Calculated properties

Calculations on Zn₃SeTe₂ (I4̄m2, #119) with Stillinger-Weber (force field) (remark: without LO-TO splitting) yield a highest zone-center phonon of 308 cm-1.
With GW (G0W0 from PBE), we obtain for a 2D form of SnInBiTe₄ (+1% uniaxial strain along a shortest lattice vector) a theoretical band gap of 0.51 eV.
With GW (G0W0 from HSE06), we obtain for C₄H₄Cl₂ (P1̄, #2) (at 3 GPa) a theoretical smallest direct gap of 4.955 eV.
With DFT-PBEsol, we obtain for Sn₄Si₃ (R3m, #160) (+1% biaxial strain in the (0001) plane) a volume of 28.4 Å³/atom.
With PBEsol+D3(BJ), we obtain for LuBiO₃ (R3c, #161) (remark: doubtful) a hole mass (harmonic mean over directions) of 2.173 m_e.
Calculations on LiBGeS₄ (C2, #5) with DFT-HSE06 yield a theoretical band gap of 2.21 eV.
With GAM, we obtain for CaAgAs (P6̄m2, #187) a volume of 24.2 Å³/atom. Measurements on CaAgAs (P-62m) find a volume of 21.32 Å³/atom (diffraction).
Calculations on WNi₄Al₃ (I4/mmm, #139) with DFT-r2SCAN yield a lattice constant a of 4.184 Å, a lattice constant c of 11.26 Å, a density of 8.419 g/cm³, a mean distance to the nearest neighbour of 2.508 Å, a shortest distance from Al to its first shell of neighbours of 2.497 Å and a longest distance from Al to its first shell of neighbours of 2.958 Å.
Calculations on Mn3P (Cmcm) (-2.4% uniaxial strain along [010]) with DFT-PBEsol yield a volume of 11.0 Å³/atom. In the lab, unstrained Mn3P (I-4) shows a volume of 12.13 Å³/atom (diffraction).
With DFT-r2SCAN, we obtain for BaMnOsO6 (P312) (-1.5% biaxial strain in the (0001) plane) a volume of 14.2 Å³/atom.
Calculations on C₁₈H₁₉Br₂FeN₆O₃S₂ (Cc, #9) with RS-DDH yield a magnetic moment of 0.10 μB/atom.
Calculations on Sc3FeSn (Pm-3m) with DFT-PBEsol yield a volume of 21.2 Å³/atom.
Calculations on Fe4O5 (Cmcm) with DFT-r2SCAN (remark: not the ground state) yield a lattice constant a of 2.885 Å, a lattice constant b of 9.790 Å, a lattice constant c of 12.58 Å, a density of 5.671 g/cm³ and a mean distance to the nearest neighbour of 2.031 Å. Experimentally, it has a = 2.892, b = 9.798, c = 12.583 Å (Fe4O5-I, CaFe3O5-type orthorhombic, single crystal, 293 K, single-crystal XRD, on the paper's own axes).
Calculations on TiNi3Ge2 (P63/mmc) (-2.4% uniaxial strain along [0001], other dimensions held) with TM yield a density of states within about 0.4 eV of the Fermi level of 0.681 states/eV per atom.
Calculations on RbVN₂ (Fd3̄m, #227) with SG4 (remark: doubtful) yield a static dielectric constant of 65.6.
Calculations on MoCo3Si2 (P4/mmm) with DFT-PBEsol yield a magnetic moment of 0.23 μB/atom.